Simulation summary

Within DFT-PBEsol, tetragonal LaMnSi (100) in P4/nmm (6.0 Å thick film) is found to have a workfunction of 2.77 eV. Experiment gives LaMnSi (P4/nmm) a work function of 3.2 eV.
hexagonal FeGeNi in P$\bar{6}$2m was studied in HSE12, where its computed VBM–CBM gap equals 0.00 eV.
Within WC, orthorhombic IrRu$_3$ (100) in Pmmn (4.3 Å thick film) is found to have a D(E) averaged from about 0.2 eV below to about 0.2 eV above E$_F$ of 1.520 states/eV per atom.
Within DFT-PBEsol, monoclinic Cu$_4$Li$_3$ in C2/m is found to have a volume of 12.0 Å3/atom.
O$_4$SiZn$_2$-II was studied in DFT-r2SCAN, where its computed maximum gap around the Fermi energy equals 3.404 eV and its computed energy of the lowest unoccupied state relative to the highest occupied state equals 3.404 eV. Experiment gives O4SiZn2 (willemite, R-3) a band gap of 5.4 eV.
Within DFT-r2SCAN, monoclinic AlO$_5$SrV in C2/c is found to have a computed maximum gap around the Fermi energy of 2.643 eV and a computed energy of the lowest unoccupied state relative to the highest occupied state of 2.643 eV.
rhombohedral Co$_7$Nb$_3$Ta$_3$ in R3m was studied in DFT-r2SCAN, where its D(E) averaged from about 0.4 eV below to about 0.4 eV above E$_F$ equals 1.141 states/eV per atom.
Within DFT-HSE06, orthorhombic F$_6$OSn$_4$ (010) in P2$_1$2$_1$2$_1$ (10.7 Å thick film) is found to have an IP of 6.25 eV.